Calculated properties

With SevenNet-0 (machine-learned potential), we obtain for AlGa$_2$InAs$_4$ [Pmm2, #25] (+2.4% (100) biaxial strain, out-of-plane dimension fixed) (remark: without LO-TO splitting) a top optical phonon of 310 cm-1.
Calculations on MoMn2Al [Fm-3m] (-1.5% biaxial strain in the (001) plane) with MACE-MPA-0 (machine-learned potential) (remark: without LO-TO splitting) yield a top optical phonon of 358 cm-1.
With vdW-DF3-opt1, we obtain for GaAl$_2$B$_2$P$_5$ [Cm, #8] (ε_[010] = +1.5%, uniaxial) an energy relative to the unstrained cell of 1.900 meV/atom and a uniaxial stress, positive in tension of 2.499 GPa.
Calculations on AuSrSi [P6$_3$/mmc, #194] with HSE06 yield a volume of 24.7 Å³/atom.
With r²SCAN, we obtain for TaP [I4$_1$md, #109] a lattice constant a of 3.323 Å, a lattice constant c of 11.40 Å, a density of 11.18 g/cm³ and a mean distance to the nearest neighbour of 2.525 Å. Experimentally, it has a = 3.32, c = 11.34 Å (body-centred tetragonal, non-centrosymmetric, single crystal, 300 K, x-ray diffraction) and a density of 11.1 g/cm³.
With r²SCAN, we obtain for AlZn$_4$ [Cmmm, #65] an energy of formation of 0.10 eV/atom.
With PET-MAD-S 1.6 (machine-learned potential), we obtain for SrHfP2 [R-3m] a shear modulus (Hill average) of 61.27 GPa, a Young's modulus (Hill average) of 147.7 GPa, an elastic constant C11 of 160.4 GPa, an elastic constant C12 of 37.09 GPa, an elastic constant C13 of 49.08 GPa and an elastic constant C33 of 161.9 GPa.
Calculations on Mg2TiAl [P4/mmm] with WC yield a density of states within about 0.2 eV of the Fermi level of 0.594 states/eV per atom and a mean Fermi velocity of 3.708 10⁵ m/s.
With DD-RSH-CAM, we obtain for CsTl2NbSe4 [I-42m] a computed band gap of 3.24 eV.
Calculations on Ag2Cu [I4/mmm] with PBEsol yield a resistivity from phonons at 300 K (in the basal plane) of 2.339 μΩ cm, a resistivity from phonons at 300 K (along c) of 2.241 μΩ cm, an electron-phonon coupling constant λ of 0.150 and an electrons' mean free path at 300 K of 36.98 nm.
With PBEsol, we obtain for CuAl$_3$Co$_6$W$_2$ [I4mm, #107] an energy of formation of -0.27 eV/atom.
Calculations on Ni$_3$CoSi$_8$ [Pm$\bar{3}$m, #221] (ε_[110] = -0.75%, uniaxial) with PBEsol yield a phonon-limited resistivity at 300 K of 8.2 μΩ cm.
With LDA, we obtain for Al$_6$Ga$_3$ZrHf$_2$ [Fmmm, #69] (at 2 GPa) a density of states within about 0.4 eV of the Fermi level of 0.314 states/eV per atom.
With PBEsol, we obtain for Ga$_3$BP$_3$Sb [Amm2, #38] a bulk modulus of 77 GPa.
With HSE06, we obtain for BaInGa3 [I-4m2] (+1% biaxial strain in the (001) plane) (remark: without LO-TO splitting) a top optical phonon of 197 cm-1.
With EAM (force field), we obtain for AuAg$_2$Ti [Fmmm, #69] (remark: doubtful: the cell and its end members may not have kept one structure) an energy of mixing from TiAu3 and TiAg3 in the I4/mmm structure of -13.06 meV/atom.
Calculations on Zr4BN3 [Pm-3m] with HSE06 yield a density of states within about 0.2 eV of the Fermi level of 0.273 states/eV per atom.
Calculations on Na$_3$SeO$_4$H [P$\bar{4}$3m, #215] with r²SCAN yield a static permittivity of 6.7.
Calculations on Au$_2$SiSe$_3$ [Cc, #9] with HSE06 yield a volume of 25.9 Å³/atom.
Calculations on SnGe3Pb8 [P3m1] with PBEsol yield a volume of 35.8 Å³/atom.
With HSE06, we obtain for LaRuGeSi2 [Fmm2] a volume of 18.5 Å³/atom.
With r2SCAN+rVV10, we obtain for SnCu$_3$ [Pm$\bar{3}$m, #221] a density of states within about 0.4 eV of the Fermi level of 0.276 states/eV per atom.
Calculations on Si$_7$C [Pmm2, #25] (ε_[010] = -1.2%, uniaxial) with mBEEF yield a volume of 17.0 Å³/atom.
With r²SCAN, we obtain for CuRbCs$_4$O$_2$Se [P4/mmm, #123] a lattice constant a of 5.898 Å, a lattice constant c of 9.099 Å, a density of 4.153 g/cm³ and a mean distance to the nearest neighbour of 2.645 Å.
With rVV10, we obtain for Sb$_4$Se$_4$BrCl$_3$ [P3m1, #156] (-3.6% axial strain along [1$\bar{1}$00] at fixed cross-section) a computed smallest direct gap of 0.715 eV.
Calculations on Al$_2$SSe$_2$ [C2/m, #12] with r2SCAN+D3(BJ) yield an energy of formation of -1.05 eV/atom.
With rVV10, we obtain for BeSe [P4/nmm, #129] (ε_[100] = +1%, uniaxial) an energy relative to the unstrained cell of 0.658 meV/atom and a uniaxial stress, positive in tension of 1.131 GPa.
With PBEsol, we obtain for Ti$_2$HfSiC$_4$ [P3m1, #156] ((0001)-plane biaxial strain: -0.8%) (remark: doubtful) a static permittivity of 26.9.
With LDA, we obtain for Sn$_2$Mg$_2$Se$_3$Te [Cm, #8] ((100)-plane biaxial strain: -3%) an energy relative to the unstrained cell of 12.34 meV/atom and a mean in-plane stress, positive in tension of -2.772 GPa.
With HSE06, we obtain for CuKC$_2$ [P4/mmm, #123] a computed smallest direct gap of 3.139 eV, a hole mass (harmonic mean over directions) of 1.042 m_e, a shear modulus (Hill average) of 16.09 GPa, a Young's modulus (Hill average) of 41.41 GPa, an elastic constant C11 of 30.11 GPa and an elastic constant C12 of 12.27 GPa.
Calculations on Ti$_2$S [P$\bar{3}$m1, #164] with r²SCAN yield a density of states within about 0.2 eV of the Fermi level of 0.418 states/eV per atom, a Drude plasma energy (along c) of 2.805 eV and a resistivity times mean free path, ρλ (along c) of 22.92 10⁻¹⁶ Ω m².
Calculations on ordered Mg$_{0.8}$Hg$_{0.2}$S [R3m, #160] with PET-MAD-S 1.6 (machine-learned potential) yield a lowest optical phonon at the zone centre (negative if imaginary) of 29.49 cm⁻¹, a mean lattice thermal conductivity at 300 K of 6.426 W/(m K), a lattice thermal conductivity across the c axis at 300 K of 9.015 W/(m K), a lattice thermal conductivity along the c axis at 300 K of 1.247 W/(m K) and a mean lattice thermal conductivity at 300 K with a single isotope of each element of 6.677 W/(m K).